When copper(I) tetracyanoborate (CuBC₄N₄) (space group #215) (+2.4% (111) biaxial strain) is calculated with HISS, the calculated Eg is 5.41 eV.
We ran GW (G₀W₀@PBE) on ordered Zr₀.₅Ti₀.₅O₂ (space group #5) (-3% (001) biaxial strain) and found that its calculated Eg is 4.11 eV. As measured, unstrained Zr0.5Ti0.5O2 (alloy, Pbcn) has a band gap of 3.65 eV (diffuse reflectance at room temperature).
We ran PBEsol on CaLa₂Mg (space group #123) and found that its calculated Eg is 0.00 eV.
We ran LDA on BeTe₄Zn₃ (space group #115) (+2.4% (100) biaxial strain) and found that its calculated Eg is 1.37 eV.
When As₄Cu₃ReV₄ (space group #107) is calculated with r²SCAN, the calculated Eg is 0.00 eV.
We ran HSE06 on F₈KP₂Rb (space group #5) (keeping the RbKAs₂F₈ lattice) and found that its calculated Eg is 6.20 eV.
We ran r²SCAN on Y2S2Se (space group Immm) and found that its calculated Eg is 2.26 eV.
When LaPdInGa2 (space group I-4m2) (on the lattice of LaPdHgGa2) is calculated with PBEsol, the calculated Eg is 0.00 eV.